DFT results

crystal; space group; system; functional; remark; calculated band-gap energy [eV]; measured
CaLa2Ir; R-3m, No. 166; -; HSE06 hybrid DFT; -; 0.0; -
W2VB4; Immm, No. 71; -; HSE06 hybrid DFT; -; 0.0; -
HfTiMnAu; P4mm; -; OFR2; -; 0.0; -
AlSn3Cu2; Fmm2, No. 42; -; PBEsol+D3; -; 0.0; -
Mg2Cd3S5; R3m, No. 160; -; r2SCAN meta-GGA; -; 2.2; -
TaCrSiC3; P3m1; -; HSE06 hybrid DFT; -; 0.0; -
GeSi5; P3m1, No. 156; at a pressure of 1.5 GPa; DFT (PBEsol); -; 0.4; -
cesium tin bromide (CsSnBr3); R-3c, No. 167; -; B3LYP; -; 2.1; -
MgZn2S3; P63mc, No. 186; in the CdZn2S3 lattice; HSE06 hybrid DFT; -; 3.3; -
tetragonal lead(II) oxide; -; +3% isotropic strain within the (110) plane; B3PW91; -; 2.6; unstrained PbO (P4/nmm): band gap 1.94 eV (300 K, optical absorption)
Ag2BrI; P42cm, No. 101; -; HSE06+D3(BJ); doubtful: it relaxed to a cell whose proportions differ from the given one's by over 8%; 3.0; -
MnPd2Pb; Fm-3m; -; HSE06 hybrid DFT; -; 0.0; -
CsKSeS; P3m1, No. 156; -; WC; -; 1.1; -
MgAg2SiSe4; Pmn21, No. 31; -; HSE06 hybrid DFT; -; 2.0; -
Nb2CrMn; Fm-3m, No. 225; [001] axis strained uniaxially by -2%; HSE06 hybrid DFT; -; 0.0; -
SnGeSi6; Pmm2, No. 25; -; PBE0; -; 1.5; -